Simulation summary

CaSrTi2O6 (space group Pmm2), +2.25% uniaxial strain along [100], other dimensions held
functional: MACE-MPA-0 (machine-learned potential)
energy relative to the unstrained cell: 5.032 meV/atom
uniaxial stress, positive in tension: 5.651 GPa

rock-salt AgF (space group Fm-3m), +2.4% uniaxial strain along [001]
functional: optB88-vdW
volume: 15.6 Å³/atom
observed: unstrained AgF (Fm-3m): volume = 14.89 Å³/atom (diffraction)

Ta3Ti2C5 (space group C2/m)
functional: DFT (PBEsol)
volume: 10.6 Å³/atom

SnAl2 (space group P6_222)
functional: DFT (PBEsol)
formation energy: 0.15 eV/atom

IrNi2Au (space group Pmmm)
functional: PW91
remark: doubtful
net magnetic moment: 0.22 μB/atom

FeCoPdMn (space group Pmmm)
functional: vdW-DF-cx
calculated band gap: 0.00 eV

ScBAlN3 (space group P3m1)
functional: DFT (PBE)
volume: 8.5 Å³/atom

In2ClI (space group Amm2), +1.5% uniaxial strain along [010], other dimensions held
functional: DFT (LDA)
hole mass (harmonic mean over directions): 0.267 m_e
energy relative to the unstrained cell: 0.676 meV/atom
uniaxial stress, positive in tension: 0.470 GPa

ScAlO3 (space group R3c)
functional: DFT (LDA)
hole mass (harmonic mean over directions): 1.102 m_e

ilmenite-type MnGeO3 (space group R-3), at 15 GPa
functional: DFT (r2SCAN)
calculated band gap: 2.20 eV

CoPtSi2 (space group P2_1), -3% biaxial strain in the (001) plane
functional: DFT (PBE)
lattice constant a: 4.449 Å
lattice constant b: 4.536 Å
lattice constant c: 5.102 Å
density: 10.01 g/cm³
mean distance to the nearest neighbour: 2.371 Å
shortest distance from Pt to its first shell of neighbours: 2.452 Å

InBP2 (space group P3m1)
functional: DFT (LDA)
formation energy: 0.14 eV/atom

KCo2In9 (space group P6/mmm), at 1 GPa
functional: vdW-DF
volume: 25.5 Å³/atom
observed: KCo2In9 (P6/mmm) at ambient pressure: volume = 23.63 Å³/atom (293 K, diffraction)

B2NP (space group P3m1)
functional: DFT (LDA)
remark: without LO-TO splitting
highest zone-center phonon frequency: 989 cm-1

KNaNiF4 (space group Fmm2), -1% biaxial strain in the (110) plane
functional: DFT (r2SCAN)
largest spin moment on one atom: 1.702 μB
energy relative to the unstrained cell: 1.101 meV/atom
mean in-plane stress, positive in tension: -0.968 GPa

CdIn2GeO6 (space group P-6m2), on the lattice of ZnIn2GeO6
functional: DFT (r2SCAN)
mean distance to the nearest neighbour: 1.947 Å
mean distance from the Cd site to its 5 nearest neighbours: 2.109 Å